crystal, space group, theory, Cr spin moment [μB], experiment
CrSb2, Pnnm, vdW-DF2, 2.78, "ordered moment 1.9 μB (orthorhombic marcasite, for Cr, neutron diffraction)"